{"compound": "body-centered tetragonal In", "method": "OFR2", "density of states within about 0.2 eV of the Fermi level [states/eV per atom]": 0.410, "mean Fermi velocity [10⁵ m/s]": 16.03, "Drude plasma energy (mean over directions) [eV]": 10.46, "Drude plasma energy (in the basal plane) [eV]": 10.44, "Drude plasma energy (along c) [eV]": 10.51, "resistivity times mean free path, ρλ (mean over directions) [10⁻¹⁶ Ω m²]": 7.338, "experiment": "plasma energy = 10.9 eV (unrestricted Drude plus two-Lorentz fit)"}
{"compound": "In₄RbI₅", "space_group": "I4/m, no. 87", "method": "PBEsol", "formation energy [eV/atom]": -0.76}
{"compound": "YTiB4", "space_group": "P6/mmm", "method": "PBEsol", "density of states within about 0.2 eV of the Fermi level [states/eV per atom]": 0.259, "shear modulus (Hill average) [GPa]": 213.9, "Young's modulus (Hill average) [GPa]": 480.0, "elastic constant C11 [GPa]": 524.4, "elastic constant C12 [GPa]": 41.00, "elastic constant C13 [GPa]": 93.36}
{"compound": "AgGeSeF", "space_group": "P4/nmm, no. 129", "method": "N12", "volume [Å³/atom]": 17.0}
{"compound": "AgLaCdCa", "space_group": "P4mm, no. 99", "method": "r2SCAN", "density of states within about 0.2 eV of the Fermi level [states/eV per atom]": 0.761, "mean Fermi velocity [10⁵ m/s]": 3.701, "Drude plasma energy (mean over directions) [eV]": 3.734, "Drude plasma energy (in the basal plane) [eV]": 4.164, "Drude plasma energy (along c) [eV]": 2.676, "resistivity times mean free path, ρλ (mean over directions) [10⁻¹⁶ Ω m²]": 16.70}
{"compound": "GdNbO4", "space_group": "I41/amd", "system": "on the lattice of GdVO4", "method": "PBEsol", "mean distance to the nearest neighbour [Å]": 1.885, "mean distance from the Nb site to its 4 nearest neighbours [Å]": 1.815}
{"compound": "SnCu₇", "space_group": "Fm3̄m, no. 225", "method": "HSE06", "calculated band gap [eV]": 0.00}
{"compound": "AlBNP", "space_group": "Pmm2, no. 25", "system": "+2.4% strain along [001], no Poisson relaxation", "method": "LDA", "density of states within about 0.2 eV of the Fermi level [states/eV per atom]": 0.181, "mean Fermi velocity [10⁵ m/s]": 8.116, "energy relative to the unstrained cell [meV/atom]": 5.396, "uniaxial stress, positive in tension [GPa]": 6.426}
{"compound": "BaCu4P2", "space_group": "R-3m", "method": "PBEsol", "remark": "without LO-TO splitting", "highest zone-center phonon [cm-1]": 300}
{"compound": "Ti₂HfS₅Se", "space_group": "P3m1, no. 156", "method": "r2SCAN+D3(BJ)", "calculated band gap [eV]": 0.00}
{"compound": "Ru₂MoZr₃", "space_group": "P4/mmm, no. 123", "method": "LAK", "remark": "doubtful: it includes the strain energy of another functional's geometry", "formation energy [eV/atom]": -0.45}
{"compound": "SnZnF₆", "space_group": "R3̄, no. 148", "method": "PET-OMat-S (machine-learned potential)", "volume [Å³/atom]": 14.6, "experiment": "volume = 13.55 Å³/atom (diffraction)"}
{"compound": "ordered LaSe₀.₇₅S₀.₂₅", "space_group": "Pm3̄m, no. 221", "method": "LDA", "shear modulus (Hill average) [GPa]": 35.03, "Young's modulus (Hill average) [GPa]": 92.58, "elastic constant C11 [GPa]": 213.4, "elastic constant C12 [GPa]": 22.83, "elastic constant C44 [GPa]": 15.17, "Poisson's ratio (Hill average)": 0.321}
{"compound": "PdNiV₈", "space_group": "Cmmm, no. 65", "method": "r2SCAN+rVV10", "formation energy [eV/atom]": -0.06}
{"compound": "ThMg₂S₄", "space_group": "Cmmm, no. 65", "method": "HSE06", "calculated smallest direct gap [eV]": 3.239}
{"compound": "SnZn₂AuCa", "space_group": "Fmm2, no. 42", "method": "LDA", "density of states within about 0.4 eV of the Fermi level [states/eV per atom]": 0.433}
{"compound": "MnS", "space_group": "Cmc21", "system": "on the lattice of MnSe", "method": "HSE06", "calculated band gap [eV]": 3.33}
{"compound": "Cu₂Si", "space_group": "Fm3̄m, no. 225", "method": "LDA", "density of states within about 0.2 eV of the Fermi level [states/eV per atom]": 0.355, "mean Fermi velocity [10⁵ m/s]": 10.87, "shear modulus (Hill average) [GPa]": 35.98, "Young's modulus (Hill average) [GPa]": 99.54, "elastic constant C11 [GPa]": 173.2, "elastic constant C12 [GPa]": 126.7}
{"compound": "MnCo2Al", "space_group": "Fm-3m", "method": "PBEsol", "lowest optical phonon at the zone centre (negative if imaginary) [cm⁻¹]": 246.2}
{"compound": "NiAl7", "space_group": "Fm-3m", "system": "on the lattice of TiAl7", "method": "rSCAN", "remark": "doubtful: the k-mesh, or the interpolation on it, may be too coarse", "density of states within about 0.2 eV of the Fermi level [states/eV per atom]": 0.466}
{"compound": "GaIn₂P₃", "space_group": "I4̄m2, no. 119", "system": "-1.5% (001) biaxial strain", "method": "r2SCAN", "lattice constant a [Å]": 3.998, "lattice constant c [Å]": 17.60, "density [g/cm³]": 4.630, "mean distance to the nearest neighbour [Å]": 2.456, "shortest distance from Ga to its first shell of neighbours [Å]": 2.389, "longest distance from Ga to its first shell of neighbours [Å]": 2.389}
{"compound": "Fe₇Co", "space_group": "Fm3̄m, no. 225", "method": "PET-OMat-S (machine-learned potential)", "shear modulus (Hill average) [GPa]": 77.58, "Young's modulus (Hill average) [GPa]": 161.8, "elastic constant C11 [GPa]": 89.24, "elastic constant C12 [GPa]": 43.90, "elastic constant C44 [GPa]": 165.2, "Poisson's ratio (Hill average)": 0.043}
{"compound": "Ta2TiMo3", "space_group": "P4/mmm", "method": "PBEsol", "lowest optical phonon at the zone centre (negative if imaginary) [cm⁻¹]": 63.23, "resistivity from phonons at 300 K (in the basal plane) [μΩ cm]": 11.26, "resistivity from phonons at 300 K (along c) [μΩ cm]": 12.63, "electron-phonon coupling constant λ": 0.650, "electrons' mean free path at 300 K [nm]": 5.581}
{"compound": "NaLiSe", "space_group": "R-3m", "method": "PBEsol", "hole mass (harmonic mean over directions) [m_e]": 0.631}
{"compound": "PtV₄", "space_group": "R3̄m, no. 166", "method": "PBEsol", "bulk modulus [GPa]": 229}
{"compound": "SnCuLiMgS₄", "space_group": "I4̄, no. 82", "system": "+3% (001) biaxial strain", "method": "r2SCAN", "calculated smallest direct gap [eV]": 1.176}
{"compound": "V₂C", "space_group": "R3̄m, no. 166", "method": "PET-OMAD-S (machine-learned potential)", "formation energy [eV/atom]": -0.51, "experiment": "V2C (phase not stated): formation enthalpy = -0.50881 eV/atom (298 K)"}
{"compound": "SrCaO2", "space_group": "R-3m", "method": "AM05", "elastic constant C13 [GPa]": 55.74, "elastic constant C33 [GPa]": 193.3, "elastic constant C44 [GPa]": 70.16, "Poisson's ratio (Hill average)": 0.225, "longitudinal speed of sound in a polycrystal [km/s]": 6.657, "transverse speed of sound in a polycrystal [km/s]": 3.967}
{"compound": "MnCrNb₂", "space_group": "Fm3̄m, no. 225", "system": "uniaxial strain ε = +1% along [001]", "method": "r2SCAN", "density [g/cm³]": 8.379, "mean distance to the nearest neighbour [Å]": 2.661, "shortest distance from Cr to its first shell of neighbours [Å]": 2.661, "longest distance from Cr to its first shell of neighbours [Å]": 2.661, "mean transverse strain [%]": -0.235}
{"compound": "GeSe₂O₆", "space_group": "P2₁/c, no. 14", "system": "-1% (100) biaxial strain", "method": "MACE-MPA-0+D3(BJ) (machine-learned potential)", "remark": "doubtful: it relaxed to a cell whose proportions differ from the given one's by over 8%", "energy relative to the unstrained cell [meV/atom]": 0.702, "mean in-plane stress, positive in tension [GPa]": -0.822}
{"compound": "Al₉NiTi₂", "space_group": "P1̄, no. 2", "method": "HSE06", "formation energy [eV/atom]": -0.26}
{"compound": "CuCNSe", "space_group": "R3m, no. 160", "method": "r2SCAN", "hole mass (harmonic mean over directions) [m_e]": 0.532, "shear modulus (Hill average) [GPa]": 13.87, "Young's modulus (Hill average) [GPa]": 37.73, "elastic constant C11 [GPa]": 49.87, "elastic constant C12 [GPa]": 29.29}